Calculated properties

Within r2SCAN+rVV10, Li<sub>2</sub>CaGeO<sub>4</sub> (lithium calcium germanate) (I-42m, tetragonal) is found to have a hole mass (harmonic mean over directions) of 2.101 m_e.
Within r2SCAN meta-GGA, Na<sub>2</sub>TaNbO<sub>6</sub> (Fm-3m, cubic) (uniaxial strain ∥ [110]: +2%, transverse dimensions constant) is found to have an energy relative to the unstrained cell of 4.890 meV/atom and a uniaxial stress, positive in tension of 6.663 GPa.
Cd<sub>2</sub>SeTe (R3m, rhombohedral) was studied in B3LYP, where its calculated band gap equals 1.3 eV.
Experimentally, S (Fddd) at ambient pressure has a band gap of 2.5 eV. Within PBE+D4, S (elemental sulfur) (P3<sub>2</sub>21, trigonal) (under 1 GPa) is found to have a calculated band gap of 1.4 eV.
In<sub>2</sub>GaAlN<sub>4</sub> (Cm, monoclinic) was studied in DFT (PBE), where its volume equals 13 Å³/atom.
Mg3ZnO4 (Imm2) (-1% uniaxial strain along [100]) was studied in MACE-MPA-0 (machine-learned potential), where its energy relative to the unstrained cell equals 0.294 meV/atom and its uniaxial stress, positive in tension equals -0.842 GPa.
IrCu (Cmmm, orthorhombic) was studied in DFT (PBEsol), where its volume equals 13 Å³/atom.
InGaSe<sub>2</sub> (P-6m2, hexagonal) was studied in PBE+D3(BJ), where its volume equals 27 Å³/atom.
Within PBE+D3(BJ), Na<sub>5</sub>Cl<sub>4</sub>Br (R-3m, rhombohedral) is found to have a calculated band gap of 4.3 eV.
LiMgSn (P6<sub>3</sub>/mmc, hexagonal) (in the unit cell of LiHgSn) was studied in r2SCAN+SOC (remark: doubtful), where its density of states within about 0.2 eV of the Fermi level equals 0.332 states/eV per atom.
Within PET-MAD-S 1.6 (machine-learned potential), Ga<sub>2</sub>NP (P-4m2, tetragonal) is found to have a volume of 15 Å³/atom.
ZrMoO<sub>5</sub> (I4mm, tetragonal) (under 8 GPa) was studied in DFT (PBEsol), where its volume equals 18 Å³/atom.
Experimentally, CsH2PO4 (P21/m) has a static permittivity of 6.15 (285 K, at 9.5 GHz). CsH2PO4 (P21) was studied in r2SCAN meta-GGA, where its static dielectric constant equals 6.
Within DFT (PBEsol), Co<sub>3</sub>Ni<sub>2</sub> (C2/m, monoclinic) is found to have a volume of 10 Å³/atom.
Within SCAN, HfGeO<sub>4</sub> (hafnium germanate) (P4/nbm, tetragonal) is found to have a calculated band gap of 4.4 eV.
AlB<sub>3</sub>N<sub>4</sub> (Pmm2, orthorhombic) was studied in rev-vdW-DF2 (remark: doubtful), where its hole mass (harmonic mean over directions) equals 1.111 m_e.
Hf<sub>2</sub>ZrSSe<sub>5</sub> (P3m1, trigonal) (+0.5% (0001) biaxial strain) was studied in PBE+D3(BJ), where its strain normal to the (0001) plane equals -0.205 %.
Within HSE06@PBE, InGaAl2O6 (R3) is found to have a calculated band gap of 4.6 eV.
AgFeNiAl (F-43m) was studied in DFT (PBE), where its net magnetic moment equals 0.8 μB/atom.
TaNbO<sub>4</sub> (P2<sub>1</sub>/c, monoclinic) (-1.5% (010) biaxial strain) was studied in DFT (PBE), where its density of states within about 0.4 eV of the Fermi level equals 0.421 states/eV per atom, its energy relative to the unstrained cell equals 4.514 meV/atom and its mean in-plane stress, positive in tension equals -3.916 GPa.
Within DFT (PBE), Sr<sub>2</sub>HfTiO<sub>6</sub> (Pmm2, orthorhombic) (-1.5% (010) biaxial strain) is found to have a hole mass (harmonic mean over directions) of 1.321 m_e.
Experiment gives Fe3Al (Fm-3m) a = 5.78 Å (DO3, quoted for 25-35 at.% Al) and a density of 6.72 g/cm³ (DO3, listed for Cr-containing Fe3Al (about 5% Cr, minor Mo, Nb, Zr, B)). Fe3Al (Fm-3m) was studied in DFT (PBEsol), where its lattice constant a equals 5.662 Å, its density equals 7.120 g/cm³ and its mean distance to the nearest neighbour equals 2.452 Å.
Within revPBE, rock-salt SrSe (Fm-3m) (+1.2% uniaxial strain along [001]) is found to have a hole mass (harmonic mean over directions) of 0.435 m_e.
InGaS2 (P-6m2) was studied in PBE+D3(BJ) (remark: doubtful), where its mean electronic relative permittivity equals 6.813 and its long-wavelength refractive index (mean over directions) equals 2.610.
Within PW91, LiAg<sub>3</sub>Cl<sub>2</sub>Br<sub>2</sub> (P4mm, tetragonal) is found to have a mean electron effective mass of 0.26 m_e.
W<sub>4</sub>Se<sub>7</sub>Te (P3m1, trigonal) (-3.6% (0001) biaxial strain) was studied in GFN1-xTB (tight binding) (remark: without LO-TO splitting), where its highest zone-center phonon frequency equals 323 cm-1.
Within r2SCAN meta-GGA, VNbMo<sub>2</sub>O<sub>10</sub> (P4mm, tetragonal) (+2.4% [001]/[100] shear strain) is found to have a net magnetic moment of 0.0 μB/atom.
Experiment gives BaTiO3 (R3m) a = 5.656, c = 6.951 Å (rhombohedral, hexagonal axes). Experiment gives BaTiO3 (P4mm) a density of 5.9 g/cm³ (single crystal, given as specific gravity). Within DFT-LDA, rhombohedral barium metatitanate (R3m, rhombohedral) is found to have a density of 6.223 g/cm³, a mean distance to the nearest neighbour of 2.065 Å, a lattice constant a of 5.601 Å, a lattice constant c of 6.871 Å and a shortest distance from Ti to another atom of 1.893 Å.
Within DFT-LDA, OsCoSb<sub>4</sub> (P2/m, monoclinic) (+1% (001) biaxial strain) is found to have a volume of 20 Å³/atom.
Within HSE06 hybrid DFT, Nb2S5 (C2) is found to have a calculated smallest direct gap of 1.419 eV.
In the lab, Te (P3121) shows a bulk modulus of 19 GPa. tellurium-I was studied in r2SCAN+D3(BJ), where its bulk modulus equals 23 GPa.
Sr<sub>3</sub>Cr<sub>2</sub>MoO<sub>9</sub> (P6<sub>3</sub>/mmc, hexagonal) was studied in PBE+U, where its formation energy equals -2.7 eV/atom.